DFT results

At the HSE06 level, SrPbCu2As2 in P-3m1 (on the lattice of SrCaCu2As2) shows a near-Fermi-level density of states (DOS, window half-width ≈ 0.2 eV) of 0.076 states/eV per atom.
At the r²SCAN level, MnNi15 in Pm-3m, #221 (using the MnFe15 cell parameters) (remark: doubtful: a control may not isolate what it is meant to, or may not be quite as described) shows a largest local magnetic moment (spin contribution) of 3.835 μB.
According to HSE06, gallium antimonide in Pa-3, #205 has a near-Fermi-level density of states (DOS, window half-width ≈ 0.4 eV) of 0.078 states/eV per atom.
According to SevenNet-l3i5 (machine-learned potential), BaGa4O7 in Pmn21 (+1% biaxial strain in the (001) plane, other dimensions held) has an E_strained − E_unstrained of 0.879 meV per atom and a mean biaxial stress (tension positive) of 0.922 GPa.
According to rVV10, C10H12P2 in P-1, #2 has a heat of formation of -0.06 eV per atom.
At the r2SCAN+D3(BJ) level, PtSSe in P3m1, #156 (-0.5% [11-20] uniaxial strain) shows a lattice parameter a of 3.635 Å, a lattice parameter c of 20.85 Å, a volumetric mass density of 8.551 g/cm^3, a mean nearest-neighbour distance of 2.442 Å, a minimum distance from S to its nearest neighbors of 2.404 Å and a maximum first-shell bond length around sulfur of 2.419 Å.
At the HSE06 level, Pb2Hg3SSe4 in R3m, #160 (remark: doubtful: the cells may differ in a second way, such as a distortion that only some of them made, so their differences needn't come from the stated change) shows a calculated minimum direct band gap of 1.146 eV.
At the HSE06+BSE level, O2BrF in Cc (at 1 GPa) shows an exciton binding energy (lowest direct state) of 2.652 eV.
At the EAM (force field) level, Ag2AuCu5 in Amm2, #38 shows a VRH shear modulus G of 25.10 GPa, a Hill-averaged Young's modulus of 70.29 GPa, a Poisson's ratio (Hill) of 0.400, a polycrystalline longitudinal elastic wave velocity vl of 3.754 km s⁻¹, a transverse wave speed cT in a polycrystalline solid of 1.531 km s⁻¹ and a θD^el of 213.3 K.
According to LDA, Ru2NiAl3 in P4/mmm, #123 has a near-Fermi-level density of states (DOS, window half-width ≈ 0.2 eV) of 0.552 states/eV per atom.
According to PBEsol, CsInVCl6 in P312, #149 (90° spin spiral) has a largest local magnetic moment (spin contribution) of 2.458 μB and a total energy difference ΔE relative to the FM-initialised state of -0.258 meV per V atom.
According to PBEsol, V5CuCo4 in P4/mmm, #123 has a near-Fermi-level density of states (DOS, window half-width ≈ 0.2 eV) of 1.142 states/eV per atom, a VRH shear modulus G of 71.06 GPa, a Hill-averaged Young's modulus of 193.3 GPa, a C11 of 368.9 GPa, a C12 of 139.7 GPa and a C13 of 180.1 GPa.
At the MACE-MPA-0 (machine-learned potential) level, Mg2Zn3S2O3 in P1 shows a heat of formation of -1.58 eV per atom.
According to PBEsol, Ag2In2STe3 in C2 has a min. optical phonon freq. at Γ (imag. as negative) of 29.47 cm-1.
According to PET-OMat-S (machine-learned potential), Ti3Pd2PtGe2Si in Amm2 (+3% uniaxial strain along [001], other dimensions held) has an E_strained − E_unstrained of 9.859 meV per atom and an applied uniaxial stress (σ > 0 for tension) of 6.595 GPa.
According to PBEsol, In2Ga2BN5 in R3m, #160 has a V/N of 11.9 Å³ per atom.
At the BEEF-vdW level, paramontroseite vanadium dioxide (+1% [001] uniaxial strain) shows a near-Fermi-level density of states (DOS, window half-width ≈ 0.4 eV) of 0.508 states/eV per atom, a spin polarization ratio near the Fermi energy of 95.69 % and a largest local magnetic moment (spin contribution) of 1.050 μB.
According to PBEsol, ScBiS3 in R3c, #161 (-1% (0001) biaxial strain) has a V/N of 23.1 Å³ per atom.
At the PBEsol level, zinc nitride in Fmmm, #69 (remark: doubtful: it relaxed to a cell whose proportions differ from the given one's by over 8%) shows a near-Fermi-level density of states (DOS, window half-width ≈ 0.2 eV) of 0.099 states/eV per atom, a VRH shear modulus G of 26.58 GPa, a Hill-averaged Young's modulus of 74.84 GPa, a C11 of 231.8 GPa, a C12 of 56.97 GPa and a C13 of 85.25 GPa.
According to PBEsol, Fe9Ge in C2/m, #12 (+2.4% [001] uniaxial strain) has a spin polarization ratio near the Fermi energy of -6.87 %, a largest local magnetic moment (spin contribution) of 2.424 μB, an E_strained − E_unstrained of 6.259 meV per atom and an applied uniaxial stress (σ > 0 for tension) of 7.036 GPa.
Experiment gives Cl (Cmce) a volume of 29.12 Å³/atom (160 K, diffraction). According to HSE06+D3, Cl in Cmce has a V/N of 31.4 Å³ per atom.
As measured, MoO3 (P21/c) at ambient pressure has a volume of 13.34 Å³/atom (diffraction). At the r²SCAN level, beta′-molybdenum(VI) oxide (3 GPa) shows a V/N of 12.4 Å³ per atom.
According to r²SCAN, Ga7AlN2Sb6 in R3m has a heat of formation of 0.01 eV per atom.
At the r²SCAN level, MnCoP2 in P4/mmm, #123 (6 GPa) shows a θD^el of 570.1 K.
At the r²SCAN level, Si7C in Pm, #6 shows a heat of formation of 0.17 eV per atom.
According to PBEsol, EuNiSn3 in I4mm has a largest local magnetic moment (spin contribution) of 6.565 μB.
At the B3LYP level, C5H12Cl2N2Pd in P212121, #19 shows a calculated VBM–CBM gap of 4.14 eV.
At the PBEsol+DMFT level, MgLaNi2Sb2 in P-3m1 (on the lattice of MgLaNi2As2) shows a maximum long-time d-shell magnetic moment in the paramagnetic phase of 0.040 μB, a largest instantaneous d-shell magnetic moment of 0.872 μB and a quasiparticle mass renormalisation of 1.119.
At the r2SCAN+rVV10 level, C4Cl4S3 in P-1, #2 (-1.5% (001) biaxial strain) shows a calculated minimum direct band gap of 2.026 eV.
At the rev-vdW-DF2 level, CoSb3Se3S5 in Cm, #8 shows a near-Fermi-level density of states (DOS, window half-width ≈ 0.4 eV) of 0.447 states/eV per atom.
Experimentally, Pb4Fe3O8Cl (P4mm) at ambient pressure has a volume of 14.70 Å³/atom (diffraction). At the MACE-MPA-0 (machine-learned potential) level, hematophanite (Pb4Fe3O8Cl) (6 GPa) shows a V/N of 14.5 Å³ per atom.
At the HSE06 level, CrRuCo4Al2 in R-3m (remark: doubtful: the cell isn't fully relaxed) shows a V/N of 12.6 Å³ per atom.